{"compound": "CdHg2Te5Zn2", "space_group": "I-4m2", "method": "Stillinger-Weber (force field)", "atomic volume [A^3/atom]": 32}
{"compound": "Si7C", "space_group": "Amm2", "method": "DFT-PBEsol", "atomic volume [A^3/atom]": 17}
{"compound": "Ga2HfNi4Y", "space_group": "P-6m2", "method": "SOGGA", "atomic volume [A^3/atom]": 15}
{"compound": "ScInSe2", "space_group": "P63/mmc", "method": "DFT-HSE06", "atomic volume [A^3/atom]": 25}
{"compound": "Heusler Co2GaV", "observed": "volume = 12.08 Å³/atom (diffraction)", "method": "DFT-r2SCAN", "atomic volume [A^3/atom]": 12}
{"compound": "As2Ga2In2PSb", "space_group": "Pm", "method": "r²SCAN+SOC", "atomic volume [A^3/atom]": 26}
{"compound": "C3Ta2Ti2", "space_group": "C2/m", "method": "DFT-r2SCAN", "atomic volume [A^3/atom]": 12}
{"compound": "Ba4Te3S", "space_group": "Pm-3m", "method": "DFT-r2SCAN", "atomic volume [A^3/atom]": 42}
{"compound": "Ga2InP2Sb", "space_group": "Cm", "method": "PET-OMat-S (machine-learned potential)", "atomic volume [A^3/atom]": 26}
{"compound": "In3Nb5", "space_group": "Cmmm", "method": "PET-MAD-S 1.6 (machine-learned potential)", "atomic volume [A^3/atom]": 19}
{"compound": "AgMgZr4", "space_group": "P4/mmm", "method": "SevenNet-l3i5 (machine-learned potential)", "atomic volume [A^3/atom]": 22}
{"compound": "S2SeSn4Te", "space_group": "Pm", "method": "r²SCAN+rVV10", "atomic volume [A^3/atom]": 27}